First-principles data

| crystal | space group | case | method | remark | result | experiment |
|---|---|---|---|---|---|---|
| cubic InB₃N₄ | P4̄3m | - | GGA-PBEsol | - | ΔHf -0.35 eV/atom | - |
| YGaAl3N5 | Imm2 | on the lattice of InGaAl3N5 | HSE06 hybrid DFT | - | theoretical energy gap 3.24 eV | - |
| rhombohedral C | R3̄m | +2.4% axial strain in the [0001] direction | SCAN+rVV10 | - | V/N 9.1 Å³/atom | unstrained C (Fd-3m): volume 5.67 Å³/atom (303 K, diffraction) |
| monoclinic PbTl₂HgBr₄ | C2/m | under biaxial strain of -1.5% in the (010) plane | r2SCAN meta-GGA | - | maximum first-shell Tl–neighbour separation r_max 3.499 angstrom; strain perpendicular to the (010) plane 1.605 % | - |
| orthorhombic Al₄PtAg₅La₂ | Cmmm | - | HSE06 hybrid DFT | - | density of states within about 0.4 eV of the Fermi energy 0.449 states/eV per atom; highest Γ-point phonon frequency of the simulation cell 298.4 cm⁻¹; E_mix (ref. LaAg₃Al₂ and LaPt₃Al₂, both P6/mmm) 11.97 meV/atom | - |
| tetragonal Co₅SbTe₂ | I4/mmm | - | DFT-LDA | doubtful: it includes the strain energy of another functional's geometry | ΔHf -0.04 eV/atom | - |
| tetragonal ScCuTe₂ | I4̄2d | - | HSE06 hybrid DFT | doubtful | directionally averaged hole effective mass (harmonic mean) 2.168 m₀ | - |
| monoclinic Ge₂MnTe₄ | C2/m | - | HSE06 hybrid DFT | - | V/N 27.9 Å³/atom | - |
| trigonal CoFe₂ | P3̄m1 | - | optPBE-vdW | - | ΔHf -0.05 eV/atom | - |
| orthorhombic Cu₂SrO₃ | Cmmm | under an applied pressure of 15 GPa | mBEEF | - | theoretical energy gap 0.00 eV | - |
| tetragonal CrV₇ | I4/mmm | under biaxial strain of +1.5% in the (001) plane | HSE06 hybrid DFT | - | density of states within about 0.2 eV of the Fermi energy 1.143 states/eV per atom; strain energy Es 2.467 meV/atom; mean biaxial stress (tension positive) 1.516 GPa | - |
| rhombohedral Al₄PAsSb₂ | R3m | - | GGA-PBEsol | - | elastic stiffness coefficient c13 34.60 GPa; elastic stiffness coefficient c33 126.4 GPa; elastic stiffness coefficient c44 29.33 GPa; VRH Poisson's ratio 0.273; empirical-model Hv 5.121 GPa; longitudinal sound velocity vl (polycrystalline) 5.373 km s⁻¹ | - |
| wurtzite ZnS | P63mc | - | PBEsol+D3 | - | V/N 19.1 Å³/atom | volume 19.81 Å³/atom (diffraction) |
| InGaAs2 | R3m | - | r2SCAN meta-GGA | - | V/N 25.6 Å³/atom | - |
| tetragonal CuAgBa₂Te₂F₂ | P4̄m2 | - | mTASK | - | directionally averaged hole effective mass (harmonic mean) 0.713 m₀ | - |
| AgInTe2O8 | C2/m | on the lattice of AgInSe2O8 | HSE03 | - | theoretical energy gap 1.52 eV | - |
| tetragonal ZnRhV | P4/nmm | (001) biaxial strain, ε∥ = -3%, ε⊥ = 0 | r2SCAN meta-GGA | - | lowest optical phonon frequency at Γ (imaginary shown as negative) 104.3 cm⁻¹ | - |
| hexagonal AlPd₂Y | P6₃/mmc | - | HSE03 | - | V/N 18.8 Å³/atom | - |
| hexagonal SrO | P6₃/mmc | wurtzite-type initial configuration | WC | - | total energy with respect to the NaCl-type structure 91.32 meV/atom | - |
| tetragonal GaPt₂Zr₂Sb | I4̄2d | - | GGA-PBEsol | - | ΔHf -1.02 eV/atom | - |
| rhombohedral Ta₂B | R3m | - | GGA-PBEsol | - | ΔHf -0.31 eV/atom | - |
| monoclinic InAl₂GaAsBi₃ | Pm | same cell size and shape as InAl₂GaAsSb₃ | DFT-LDA | - | theoretical energy gap 0.00 eV | - |
| rhombohedral Ga₂Se₂Te | R3̄m | under biaxial strain of -0.5% in the (0001) plane | SCAN | - | density of states within about 0.2 eV of the Fermi energy 0.259 states/eV per atom | - |
| CuAl2-type NiTa₂ | - | - | rMS-RPBEl | - | V/N 15.4 Å³/atom | volume 15.69 Å³/atom (diffraction) |
| rhombohedral SnRh₂Ba | R3̄m | +1.5% axial strain in the [0001] direction | HSE06 hybrid DFT | - | theoretical energy gap 0.00 eV | - |
| orthorhombic LuLaO₃ | - | - | HSE06 hybrid DFT | without LO-TO splitting | highest-frequency Γ mode without LO–TO splitting 631 cm⁻¹ | - |
| trigonal ZnLiAgTe₂ | P3m1 | - | optB86b-vdW | - | electron effective mass m* 0.07 m₀ | - |
| SrIrZn2 | R3m | -3% biaxial strain in the (0001) plane | r2SCAN meta-GGA | - | lowest optical phonon frequency at Γ (imaginary shown as negative) 62.10 cm⁻¹ | - |
| PtCdAg2 | P4mm | - | GGA-PBEsol | doubtful | ρ(300 K) 3.6 μΩ cm | - |
| ScCu4Cd | F-43m | -1.2% biaxial strain in the (110) plane | r2SCAN meta-GGA | - | V/N 14.0 Å³/atom | - |
| LiZnBiF6 | P3 | - | AM05 | - | electron effective mass m* 0.74 m₀ | - |
| orthorhombic NiSbO₂ | C222₁ | +3% axial strain in the [100] direction | r2SCAN meta-GGA | - | density of states within about 0.2 eV of the Fermi energy 0.116 states/eV per atom; spin polarization near the Fermi level -56.52 %; maximum site-projected spin moment 1.071 Bohr magnetons; strain energy Es 3.100 meV/atom; tension-positive uniaxial stress 2.488 GPa | - |